Calculated properties

Calculations on 6H-zinc sulfide with r2SCAN+D4 yield a V/N of 19 Å^3/atom. When ZnS (4-layer polytype, P63mc) is measured, the volume is 19.81 Å³/atom (diffraction).
With SevenNet-0 (machine-learned potential), we obtain for Ta4CO in C2/m a V/N of 14 Å^3/atom.
With r²SCAN, we obtain for ScIn2N3 in P-3m1 (-0.75% biaxial strain in the (0001) plane) a V/N of 12 Å^3/atom.
Calculations on Si₇C in Cm with HSE06 yield a V/N of 17 Å^3/atom.